First-principles data

When Mg4SnS5 (space group Immm, #71) is calculated with GGA-PBEsol (remark: doubtful), the εs is 30.
When MgZnGe2As4 (space group Pc, #7) is calculated with r²SCAN, the conduction-band effective mass is 0.08 m_e.
We ran DD-r2SCANH on Li3YSc2S3Te3 (space group P31m) and found that its calculated energy band gap is 2.4 eV.
We ran HSE on Nb5RuCN5 (space group P3m1, #156) and found that its calculated energy band gap is 0.0 eV.
We ran GGA-PBEsol on Mo2W5 (space group R-3m) and found that its average DOS within approximately ±0.2 eV of the Fermi level is 0.512 states/eV per atom, its Hill-averaged shear modulus GH is 145.9 GPa, its Hill-averaged Young's modulus is 378.2 GPa, its single-crystal elastic constant C11 is 499.6 GPa, its single-crystal elastic constant C12 is 210.0 GPa and its single-crystal elastic constant C13 is 221.2 GPa.
When CdZnGeSe4 (space group I-4) (-1.2% uniaxial strain along [100]) is calculated with GGA-PBEsol, the minimum optical phonon frequency ω_min at the Γ point (imaginary modes negative) is 61.53 1/cm.
When MgMnCr4Se8 (space group F-43m) is calculated with HSE, the calculated energy band gap is 1.3 eV.
When NaGaGeSe3S (space group P1, #1) is calculated with HSE, the mixing enthalpy with respect to I-4 NaGaGeS4 and I-4 NaGaGeSe4 is 0.811 meV per atom.
We ran r²SCAN on In3AlAs2Sb2 (space group Cmm2) (+0.5% uniaxial strain along [010]) and found that its strain energy per atom is 0.178 meV per atom and its applied uniaxial stress (σ > 0 for tension) is 0.376 GPa.
When In3GaNSb3 (space group Pm) is calculated with PET-OMat-S (machine-learned potential), the minimum optical phonon frequency ω_min at the Γ point (imaginary modes negative) is 19.80 1/cm.
We ran r²SCAN on BaSr2Zn3O6 (space group C2) and found that its conduction-band effective mass is 0.38 m_e.
We ran r²SCAN on MgScPdCu (space group F-43m, #216) and found that its calculated energy band gap is 0.0 eV.
We ran revPBE0 on CdMgSTe (space group Pmm2, #25) (-2.25% biaxial strain in the (100) plane, other dimensions held) and found that its calculated energy band gap is 2.6 eV.
When MgZr3N (space group Pmmm, #47) (-2.4% uniaxial strain along [100]) is calculated with PET-OMAD-S (machine-learned potential), the strain energy per atom is 5.294 meV per atom and the applied uniaxial stress (σ > 0 for tension) is -3.800 GPa.
When RbLi2F3 (space group Immm, #71) is calculated with mBEEF, the conduction-band effective mass is 0.61 m_e.
When LiVF6 (space group C2/m, #12) (+2.4% uniaxial strain along [001]) is calculated with r²SCAN, the minimum optical phonon frequency ω_min at the Γ point (imaginary modes negative) is -29.41 1/cm, the average electronic part of the relative permittivity is 2.389 and the isotropically averaged refractive index n(λ → ∞) is 1.546.
When Ti2Ru3In (space group P4/mmm, #123) is calculated with PET-MAD-S 1.6 (machine-learned potential), the Hill-averaged shear modulus GH is 90.40 GPa, the Hill-averaged Young's modulus is 231.7 GPa, the single-crystal elastic constant C11 is 379.9 GPa, the single-crystal elastic constant C12 is 74.92 GPa, the single-crystal elastic constant C13 is 88.37 GPa and the single-crystal elastic constant C33 is 329.0 GPa.
When GeTiO4 (space group Cc, #9) (on the lattice of GeSiO4) is calculated with WC, the calculated energy band gap is 4.1 eV.
When CsClF6 (space group R-3m, #166) is calculated with HSE (remark: without LO-TO splitting), the highest optical phonon frequency at Γ is 613 1/cm.
When YTaO4 (P2/c) is measured, the volume is 12.25 Å³/atom (diffraction). We ran r²SCAN on YTaO4 (space group I41/amd, #141) and found that its volume is 15 Å³ per atom.
When Lu2S2Se (space group Immm, #71) is calculated with HSE, the calculated energy band gap is 2.7 eV.
We ran GGA-PBEsol on MgCdZnTeSe2 (space group Pm, #6) and found that its bulk modulus K is 49 GPa.
We ran WC on In2GaAlP3Sb (space group Cm, #8) (remark: doubtful: it includes the strain energy of another functional's geometry) and found that its mixing enthalpy with respect to R3m In3AlP3Sb and R3m Ga3AlP3Sb is 10.82 meV per atom.
When YCo2Zn (space group R3m) is calculated with GGA-PBEsol, the average DOS within approximately ±0.2 eV of the Fermi level is 1.016 states/eV per atom, the mean Fermi velocity ⟨vF⟩ is 2.315 10⁵ m/s, the DOS spin polarization near EF is -36.91 %, the Hill-averaged shear modulus GH is 47.17 GPa, the Hill-averaged Young's modulus is 122.5 GPa and the single-crystal elastic constant C11 is 204.2 GPa.
When NbSeS4 (space group C2/c, #15) is calculated with rVV10, the heat of formation is -0.5 eV atom⁻¹.
When CsZn4P2As (space group P4/mmm, #123) is calculated with GGA-PBEsol, the minimum optical phonon frequency ω_min at the Γ point (imaginary modes negative) is -90.70 1/cm.
We ran HSE on Ir2ZnAl (space group P4/mmm, #123) and found that its average DOS within approximately ±0.2 eV of the Fermi level is 0.177 states/eV per atom, its Hill-averaged shear modulus GH is 128.5 GPa, its Hill-averaged Young's modulus is 327.3 GPa, its single-crystal elastic constant C11 is 404.2 GPa, its single-crystal elastic constant C12 is 162.0 GPa and its single-crystal elastic constant C13 is 165.7 GPa.
When RhVO4 (space group I41md) (on the lattice of RhTaO4) is calculated with PBEsol+DMFT, the largest long-lived d-shell local moment in the paramagnetic state is 0.033 Bohr magnetons and the max. d-shell μ_inst is 1.420 Bohr magnetons.
When 3R-ScCuO2 (+1.5% biaxial strain in the (11-20) plane) is calculated with PBEsol+U (remark: without LO-TO splitting), the highest optical phonon frequency at Γ is 659 1/cm.
When ZrS3 (space group P21/m, #11) (-1.5% uniaxial strain along [010]) is calculated with HSE06+D3(BJ), the volume is 20 Å³ per atom.
We ran PET-OMat-S (machine-learned potential) on VWMo2Si8 (space group Pmmm) and found that its volume is 13 Å³ per atom.
When Ti4Cr (space group I4/m, #87) is calculated with AM05 (remark: doubtful: it includes the strain energy of another functional's geometry), the heat of formation is 0.0 eV atom⁻¹.